Simulation summary

Formula, Space group, System, observed, Functional, Remark, Result
SiO2 (silica), Cc, "(0 1 0) slab, 12.8 Å film", "bulk SiO2 (P42/mnm): optical gap 8.75 eV (single crystal, 290 K, optical absorption threshold)", LDA, -, calculated smallest direct gap 1.720 eV
ordered HfSnSe2Te1.5S0.5, -, sheet, -, HSE, doubtful: this k-mesh is coarse for a metal, work function 5.39 eV
HgZn2Se3, Imm2, "(100) surface, 6.1 Å film", -, GGA-PBEsol, -, ionization potential 5.57 eV
(0001) InCu3O2 surface, R-3m, 6.5 Å film, -, GGA-PBEsol, -, surface energy 0.11 J/m²
ordered Mg0.5Zn0.5GeSb2, I-4, "neutral antisite Sb on the Zn sublattice (Sb_Zn), 32-atom cell, from the pure elements", -, PET-OMat-S+D3(BJ) (machine-learned potential), -, defect formation energy 1.33 eV
(0 0 1) KSbS2 surface, C2/c, 11.9 Å film, -, GGA-PBEsol, -, ionization potential 4.70 eV
(11-20) CoPtNi surface, P3m1, 5.3 Å film, -, GGA-PBE, -, work function 4.77 eV
ordered Mg0.5Zn0.5GeO3, Pmc2_1, "neutral Mg vacancy (V_Mg), 40-atom cell, from the pure elements", -, PET-OMat-S (machine-learned potential), -, defect formation energy 8.10 eV
reidite (ZrSiO4), I41/a, "(001) surface, 10.5 Å film", -, GGA-PBE, -, ionization potential 7.48 eV
Zn3SSeTe, P3m1, -, -, HSEsol, -, calculated widest gap near the Fermi level 1.234 eV; calculated gap between filled and empty levels 1.234 eV
(0 0 1) Fe4Ni surface, I4/mmm, 21.3 Å film, -, GGA-PBEsol, -, work function 3.98 eV
ordered CdS0.5Te0.25Se0.25, I-42m, -, -, GLLB-SC, -, hole mass (harmonic mean over directions) 0.284 m_e
ordered K0.8Na0.2Cl, Immm, -, -, GGA-PBEsol, -, lattice constant a 4.305 Å; lattice constant b 6.161 Å; lattice constant c 21.70 Å; density 2.057 g/cm³; mean distance to the nearest neighbour 3.013 Å; shortest distance between two atoms 2.896 Å
TaMo2CrN4, P-6m2, "neutral Ta vacancy (V_Ta), 32-atom cell", -, GGA-PBE, "doubtful: the average over energy may be far from the value at the Fermi level itself, and can even change the other way", density of states within about 0.4 eV of the Fermi level 0.545 states/eV per atom
Pt4InSb, C2/m, "(010) surface, 4.0 Å film", -, RPBE, -, work function 4.61 eV
2H-tungsten ditelluride, P6_3/mmc, "sheet, 2 layers", -, r²SCAN, -, electron affinity 3.62 eV
Li2SrNb2O7, Cmcm, -, volume 11.74 Å³/atom (diffraction), GGA-PBEsol, -, volume 11.6 Å³ per atom
ordered Si0.5Ge1.5N2O, P1, -, -, LDA, -, volume 13.0 Å³ per atom
(11-20) RhCo surface, P-6m2, 6.6 Å film, -, PET-OMat-S (machine-learned potential), -, surface energy 2.37 J/m²
ordered In0.25Ga0.25Al0.5Sb, Amm2, "Sn-for-Ga substitution (Sn_Ga), 1 in 4", -, r²SCAN, -, substitution energy 0.97 eV
P-gold(I) bromide, -, -, -, HSE06@PBE, -, calculated smallest direct gap 2.405 eV
(1 0 0) MoSi2-type FeAl2 surface, -, 4.5 Å film, -, MEAM (force field), -, surface energy 1.54 J/m²
La2O2Se (lanthanum oxyselenide), P-3m1, "(11-20) slab, 6.1 Å film", -, GGA-PBEsol, -, mean distance to the nearest neighbour 2.444 Å; distance between the film's outermost nuclei 4.374 Å; shortest distance between two atoms 2.251 Å
Au3Cd2, C2/m, "(001) surface, 14.2 Å film", -, GGA-PBEsol, -, mean distance to the nearest neighbour 2.800 Å; distance between the film's outermost nuclei 12.56 Å; shortest distance between two atoms 2.727 Å
(0001) NbMo2 surface, P-3m1, 11.2 Å film, -, rVV10, doubtful: it includes the strain energy of another functional's geometry, surface energy 3.37 J/m²
ordered Sb2Se1.5Te1.5, P2/m, "sheet, 1 layer", -, LDA, -, ionization potential 5.09 eV
monazite-type strontium chromate, -, -, "formation enthalpy -1435 kJ/mol, or -2.479 eV/atom (monoclinic)", GGA-PBEsol, -, energy of formation -2.47 eV per atom
CdMnTe2, Cm, "neutral interstitial Te (Te_i), 32-atom cell, from the pure elements", -, GGA-PBEsol, -, defect formation energy 1.10 eV
Ag9InGaBi, P3, "neutral Ag interstitial, 36-atom cell", -, GGA-PBE, -, largest shift of a host atom 2.499 Å
Na6TlBi, R-3m, "neutral Na vacancy (V_Na) (next to 1 Bi, 10 Na and 3 Tl), 32-atom cell", -, GGA-PBEsol, -, density of states within about 0.4 eV of the Fermi level 0.415 states/eV per atom
CdZn2O3, P6_3mc, "P-for-O substitution (P_O) (next to 3 Cd and 1 Zn), 1 in 18", -, GGA-PBE, -, net spin moment of the cell 1.001 μB; largest spin moment on one atom 0.280 μB
(10-10) CSi2 surface, P-3m1, 5.5 Å film, -, GGA-PBEsol, -, mean distance to the nearest neighbour 1.849 Å; distance between the film's outermost nuclei 5.578 Å; shortest distance between two atoms 1.822 Å